Computed values

Compound  Symmetry  System  Method  Result  observed
NiHg  No. 221  -  GGA-PBEsol  cell length a 3.098 Å; density ρ 14.48 g/cm3; average nearest-neighbor distance 2.683 Å  NiHg (AuCu (L1_0) type, P4/mmm): density 15.4 g/cm³ (X-ray density, X-ray diffraction)
Mg₂ZrTiS₆  No. 146  -  GGA-PBE  cell length a 6.356 Å; length of lattice vector c 17.47 Å; density ρ 3.098 g/cm3; average nearest-neighbor distance 2.477 Å  -
BiSb3SeTe5  Cm  -1.2% biaxial strain in the (100) plane  PBE+D3(BJ)  cell length a 20.19 Å; length of lattice vector b 4.205 Å; length of lattice vector c 7.295 Å; density ρ 6.974 g/cm3; average nearest-neighbor distance 2.966 Å; shortest bond length from Sb to its first coordination sphere 2.812 Å  -
WSnSe₄  No. 31  -  rev-vdW-DF2  cell length a 3.586 Å; length of lattice vector b 6.923 Å; length of lattice vector c 11.86 Å; density ρ 6.975 g/cm3; average nearest-neighbor distance 2.553 Å  -
Si₂CN₄  No. 41  +2.4% biaxial strain in the (001) plane  GGA-PBE  cell length a 5.661 Å; length of lattice vector b 14.34 Å; length of lattice vector c 4.832 Å; density ρ 2.103 g/cm3; average nearest-neighbor distance 1.516 Å; shortest bond length from C to its first coordination sphere 1.222 Å  Si2CN4 (Aea2): a = 5.44, b = 13.58, c = 4.81 Å (powder, diffraction, on the paper's own axes)
AgAlSeS  No. 24  -  GGA-PBEsol  cell length a 5.685 Å; length of lattice vector b 5.843 Å; length of lattice vector c 10.74 Å; density ρ 4.575 g/cm3; average nearest-neighbor distance 2.363 Å; shortest bond length from Al to its first coordination sphere 2.276 Å  -
ZrTi4Nb3N8  R3m  at 5 GPa  r²SCAN  cell length a 3.047 Å; length of lattice vector c 60.32 Å; density ρ 6.919 g/cm3; average nearest-neighbor distance 2.139 Å; shortest bond length from Nb to its first coordination sphere 2.191 Å; maximum first-shell bond length around niobium 2.205 Å  -
HfPtS4  P2/m  -2% biaxial strain in the (100) plane  PBE+D3(BJ)  cell length a 5.719 Å; length of lattice vector b 3.524 Å; length of lattice vector c 5.764 Å; density ρ 7.179 g/cm3; average nearest-neighbor distance 2.438 Å; shortest bond length from S to its first coordination sphere 2.410 Å  -
WSnS₃Se  No. 156  -  PBE+D3(BJ)  cell length a 3.398 Å; length of lattice vector c 12.09 Å; density ρ 6.559 g/cm3; average nearest-neighbor distance 2.525 Å  -
Li₂AgAuPd₂O₄  No. 25  -  GGA-PBE  cell length a 3.006 Å; length of lattice vector b 4.442 Å; length of lattice vector c 19.25 Å; density ρ 7.695 g/cm3; average nearest-neighbor distance 2.072 Å; shortest bond length from Ag to its first coordination sphere 2.243 Å  -
Cs₂LiAsI₆  No. 123  +1% biaxial strain in the (001) plane  GGA-PBEsol  cell length a 5.761 Å; length of lattice vector c 11.87 Å; density ρ 4.677 g/cm3; average nearest-neighbor distance 3.060 Å; shortest bond length from Li to its first coordination sphere 2.880 Å; maximum first-shell bond length around lithium 3.126 Å  -
ReRu4Ir3  P3m1  -  GGA-PBEsol  cell length a 2.712 Å; length of lattice vector c 17.28 Å; density ρ 17.61 g/cm3; average nearest-neighbor distance 2.643 Å; shortest bond length from Ru to its first coordination sphere 2.592 Å; maximum first-shell bond length around ruthenium 2.712 Å  -
Mn2Ga2O5  Ima2  -  PBE+U  cell length a 14.00 Å; length of lattice vector b 5.421 Å; length of lattice vector c 5.404 Å  -
YScAl2N4  Pmm2  -3% uniaxial strain along [100]  GGA-PBEsol  cell length a 2.967 Å; length of lattice vector b 4.579 Å; length of lattice vector c 6.166 Å; density ρ 4.835 g/cm3; average nearest-neighbor distance 2.067 Å; shortest bond length from N to its first coordination sphere 1.984 Å  -
CoPd₂NiGe₄  No. 6  at 6 GPa  LDA  cell length a 5.462 Å; length of lattice vector b 3.350 Å; length of lattice vector c 5.926 Å; density ρ 9.509 g/cm3; average nearest-neighbor distance 2.349 Å; shortest bond length from Co to its first coordination sphere 2.335 Å  -
Ga₃As₂Sb  No. 44  -  GGA-PBEsol  cell length a 4.130 Å; length of lattice vector b 12.37 Å; length of lattice vector c 5.819 Å; density ρ 5.372 g/cm3; average nearest-neighbor distance 2.490 Å; shortest bond length from Sb to its first coordination sphere 2.605 Å  -
La₂NiSnO₆  No. 14  no spin  GGA-PBE  cell length a 5.643 Å; length of lattice vector b 5.809 Å; length of lattice vector c 9.784 Å; density ρ 6.937 g/cm3; average nearest-neighbor distance 2.150 Å  -
WSn3S8  R-3m  -  GGA-PBE  cell length a 7.511 Å; length of lattice vector c 17.87 Å; density ρ 4.545 g/cm3; average nearest-neighbor distance 2.510 Å; shortest bond length from W to its first coordination sphere 2.422 Å; maximum first-shell bond length around tungsten 2.422 Å  -
HfZrTi₂O₈  No. 82  +1.5% biaxial strain in the (001) plane  GGA-PBE  cell length a 5.059 Å; length of lattice vector c 10.41 Å; density ρ 6.150 g/cm3; average nearest-neighbor distance 1.921 Å; shortest bond length from Hf to its first coordination sphere 2.172 Å; maximum first-shell bond length around hafnium 2.257 Å  -
La₂AuCuSe₄  No. 28  -1.2% biaxial strain in the (001) plane  GGA-PBEsol  cell length a 7.603 Å; length of lattice vector b 7.498 Å; length of lattice vector c 6.491 Å; density ρ 7.667 g/cm3; average nearest-neighbor distance 2.598 Å; shortest bond length from Se to its first coordination sphere 2.398 Å  -
Ti₇C₃N₄  No. 107  -  GGA-PBEsol  cell length a 2.999 Å; length of lattice vector c 29.74 Å; density ρ 5.304 g/cm3; average nearest-neighbor distance 2.110 Å; shortest bond length from Ti to its first coordination sphere 2.092 Å; maximum first-shell bond length around titanium 2.157 Å  -
Ta₂VSi₆  No. 21  -1.5% biaxial strain in the (001) plane  GGA-PBE  cell length a 4.646 Å; length of lattice vector b 8.151 Å; length of lattice vector c 6.568 Å; density ρ 7.762 g/cm3; average nearest-neighbor distance 2.536 Å; shortest bond length from Si to its first coordination sphere 2.515 Å  -
SrYGaO₄  No. 107  at 12 GPa  GGA-PBE  cell length a 3.735 Å; length of lattice vector c 12.04 Å; density ρ 6.134 g/cm3; average nearest-neighbor distance 2.036 Å; shortest bond length from O to its first coordination sphere 1.878 Å; maximum first-shell bond length around oxygen 2.281 Å  -
CoWP  No. 62  -  GGA-PBE  cell length a 5.785 Å; length of lattice vector b 3.753 Å; length of lattice vector c 6.748 Å; density ρ 12.41 g/cm3; average nearest-neighbor distance 2.252 Å; shortest bond length from P to its first coordination sphere 2.186 Å  -